- Ag5 Pd4 (space group Immm, #71), (100) biaxial strain, ε = +3%: EAM (force field) cell volume per atom 16.4 A^3/atom
- As1 Br1 S1 (space group P-1, #2): rVV10 cell volume per atom 25.9 A^3/atom
- Ge13 Pb1 Si2 (space group P3m1, #156): PET-OMAD-S (machine-learned potential) cell volume per atom 23.3 A^3/atom
- Ca1 Mn2 O3 (space group Cmmm, #65): HSE06 cell volume per atom 13.2 A^3/atom
- Ca2 N3 P1 Sn1 Ti1 (space group Pm, #6), (001) biaxial strain, ε = -2.4%: r2SCAN cell volume per atom 14.5 A^3/atom
- SiO$_2$ (silica) (space group P2$_1$/c, #14): PET-OMAD-S (machine-learned potential) cell volume per atom 13.1 A^3/atom [measured: SiO2 (P3221): volume = 12.56 Å³/atom (diffraction)]
- ZrIrAs (space group P-43m): PBEsol cell volume per atom 19.7 A^3/atom
- Ga1 Mg1 Pd2 (space group Fm-3m, #225): PBEsol cell volume per atom 14.7 A^3/atom